First-principles data

LuAg2 (space group I4/mmm); r²SCAN; unit-cell parameter a: 3.636 Å; lattice parameter c: 9.132 Å; vs measured: a = 3.628, c = 9.113 Å (MoSi2 type)
dolerophanite (copper(II) oxysulfate); vdW-DF2; spin moment per Cu atom: 0.52 μ_B; vs measured: ordered moment = 0.86 μB (monoclinic dolerophanite, for Cu, 1.5 K, neutron powder diffraction)
delafossite LaCuO2 (space group R-3m); revTPSS; unit-cell parameter a: 3.852 Å; lattice parameter c: 16.899 Å; vs measured: a = 3.833, c = 17.092 Å (delafossite)
PtAs2 (space group Pa-3), on the r2SCAN structure; LC-ωPBE; calculated energy gap: 4.48 eV; vs measured: band gap = 0.8 eV (polycrystal, thermal gap, approximate, sintered sample, from 700-1000 K data, resistivity vs temperature)
cubic dysprosium sesquioxide; GGA-PBE; formation energy from the elements: -3.57 eV atom⁻¹; vs measured: formation enthalpy = -1863.1 kJ/mol (298 K)
hafnium tin carbide MAX phase; B3LYP; c33: 243 GPa; c44: 79.9 GPa; c66: 74.7 GPa
FeGeH6O6 (space group P1, no. 1); vdW-DF2; formation energy from the elements: -1.16 eV atom⁻¹
lacunar spinel GaS8V4 (space group F-43m, no. 216); r2SCAN+D3; formation energy from the elements: -1.15 eV atom⁻¹
MgCu2-type cerium dialuminide; PBE0; net spin moment: 0.45 Bohr magnetons per atom
N3PZn2 (space group Cmc21, no. 36); BLYP; calculated smallest direct gap: 3.11 eV
seligmannite AsCuPbS3; vdW-DF3-opt2; unit-cell parameter a: 7.657 Å; b lattice parameter: 8.055 Å; lattice parameter c: 8.721 Å; vs measured: a = 7.636, b = 8.081, c = 8.747 Å (diffraction, on the paper's own axes)
AgTe2Tl (space group I-4m2, no. 119); PBE+D3; unit-cell parameter a: 3.417 Å; lattice parameter c: 19.323 Å; vs measured: a = 3.92, c = 15.22 Å (diffraction)
Bi2I4O13 (space group P212121, no. 19); r2SCAN+rVV10; formation energy from the elements: -0.68 eV atom⁻¹
Ca2CuO3 (space group Immm); BEEF-vdW; average volume per atom: 13.0 A^3/atom; vs measured: volume = 12.56 Å³/atom (diffraction)
AgAsSe2 (space group R-3m, no. 166); vdW-DF-cx; formation energy from the elements: -0.08 eV atom⁻¹; vs measured: AgAsSe2 (phase not stated): formation enthalpy = -54.4 kJ/mol (298 K, EMF)
bismuthinite (Bi2S3) (space group Pnma); HSE; calculated energy gap: 2.11 eV; vs measured: band gap = 1.25 eV (orthorhombic)